{"compound": "La4YGa5", "space_group": "P4/mmm", "system": "(101) surface, 14.4 Å film", "method": "PBEsol", "surface energy per unit area [J m⁻²]": 1.23}
{"compound": "Pt", "space_group": "Fm-3m", "method": "MACE-MPA-0 (machine-learned potential)", "aggregate compressional wave velocity V_P [km/s]": 3.913, "transverse elastic wave velocity in the polycrystal [km/s]": 1.544, "Debye temperature from elastic constants [K]": 207.9, "expt.": "longitudinal speed of sound = 4075 m/s (fcc), transverse speed of sound = 1.67 km/s (298 K), Debye temperature = 234 K (bulk value, not surface)"}
{"compound": "Fe7 In1 N2", "space_group": "Fm3̄m", "method": "HSE06", "atomic volume [Å³/atom]": 11.8}
{"compound": "Hf1 Nb1 S8 Sn2", "space_group": "Pm", "system": "two-dimensional structure, layer number N = 1", "method": "MS-PBEl", "remark": "doubtful: it includes the strain energy of another functional's geometry", "formation energy [eV/atom]": -0.77}